{"compound": "monoclinic GaAl₃AsP₂Sb", "space_group": "Cm", "method": "r2SCAN+D3(BJ)", "cell volume per atom [Å³ per atom]": 22.8}
{"compound": "trigonal Ta₂CuCS₂", "space_group": "P3m1", "method": "HSE06", "cell volume per atom [Å³ per atom]": 14.6}
{"compound": "orthorhombic Cs₂Ag₂ZnHgSe₄", "space_group": "C222", "method": "rMS-RPBEl", "cell volume per atom [Å³ per atom]": 29.9}
{"compound": "rhombohedral intermetallic Hf₂Zr₃Rh", "space_group": "R3̄m", "method": "SevenNet-l3i5 (machine-learned potential)", "cell volume per atom [Å³ per atom]": 21.5}
{"compound": "tetragonal yttrium gallium nitride YGa₃N₄", "space_group": "I4̄2m", "method": "SevenNet-l3i5 (machine-learned potential)", "cell volume per atom [Å³ per atom]": 13.3}
{"compound": "chalcopyrite ZnSnSb₂", "method": "HISS", "cell volume per atom [Å³ per atom]": 31.1}
{"compound": "trigonal In₂Ga₂STe₃", "space_group": "P3m1", "system": "-1.5% (0001) biaxial strain", "method": "rVV10", "cell volume per atom [Å³ per atom]": 31.3}
{"compound": "orthorhombic barium strontium platinum germanide BaSrPt₂Ge₆", "space_group": "Amm2", "method": "MS-PBEl", "cell volume per atom [Å³ per atom]": 21.0}
{"compound": "orthorhombic HfSeH₂", "space_group": "Pmn2₁", "system": "+2% strain applied along the [100] axis", "method": "PBEsol", "cell volume per atom [Å³ per atom]": 11.7}
{"compound": "WPt2Cu", "space_group": "P4/mmm", "system": "+0.75% biaxial strain in the (100) plane", "method": "HISS+SOC", "cell volume per atom [Å³ per atom]": 14.4}
{"compound": "alpha-PbO", "system": "+3% (110) biaxial strain", "method": "optB88-vdW", "cell volume per atom [Å³ per atom]": 21.8, "expt.": "unstrained PbO (P4/nmm): volume = 19.63 Å³/atom (78 K, diffraction)"}
{"compound": "tetragonal intermetallic MoNi₂Al₃", "space_group": "P4/mmm", "method": "r²SCAN", "cell volume per atom [Å³ per atom]": 12.9}
{"compound": "rhombohedral intermetallic BaPtAuIn", "space_group": "R3m", "method": "r²SCAN", "cell volume per atom [Å³ per atom]": 26.7}
{"compound": "monoclinic silver calcium bromide AgCa₂Br₅", "space_group": "C2/c", "method": "r²SCAN", "cell volume per atom [Å³ per atom]": 27.9}
{"compound": "rhombohedral SnGe₄Se₄Te", "space_group": "R3m", "system": "+1.5% (0001) biaxial strain", "method": "HSE06", "cell volume per atom [Å³ per atom]": 25.3}
{"compound": "LaLuCu2O2Te2", "space_group": "P4mm", "method": "MACE-MPA-0+D3(BJ) (machine-learned potential)", "cell volume per atom [Å³ per atom]": 18.6}
{"compound": "cubic magnesium zinc indium oxide MgZnIn₄O₈", "space_group": "F4̄3m", "system": "-1.5% strain applied along the [111] axis", "method": "r²SCAN", "cell volume per atom [Å³ per atom]": 12.7}
{"compound": "rhombohedral Se", "space_group": "R3̄", "method": "LDA", "cell volume per atom [Å³ per atom]": 23.5, "expt.": "volume = 27.51 Å³/atom (diffraction)"}
{"compound": "monoclinic intermetallic TiAl₇", "space_group": "P2/m", "method": "EAM (force field)", "cell volume per atom [Å³ per atom]": 16.9}
{"compound": "zinc-blende CdS", "space_group": "F4̄3m", "system": "+0.5% strain applied along the [001] axis", "method": "LAK", "cell volume per atom [Å³ per atom]": 26.6, "expt.": "unstrained CdS (F-43m): volume = 24.81 Å³/atom (diffraction)"}
{"compound": "orthorhombic lutetium aluminum silicide LuAlSi", "space_group": "Cmcm", "method": "optB86b-vdW", "cell volume per atom [Å³ per atom]": 18.4}
{"compound": "cubic magnesium scandium nitride MgSc₃N", "space_group": "Pm3̄m", "method": "r²SCAN", "cell volume per atom [Å³ per atom]": 18.4}
{"compound": "monoclinic magnesium carbide MgC₂", "space_group": "C2/m", "method": "PBEsol", "cell volume per atom [Å³ per atom]": 11.9}
{"compound": "stannite Cu₂ZnSnSe₄", "method": "r²SCAN", "cell volume per atom [Å³ per atom]": 23.1, "expt.": "volume = 22.93 Å³/atom (diffraction)"}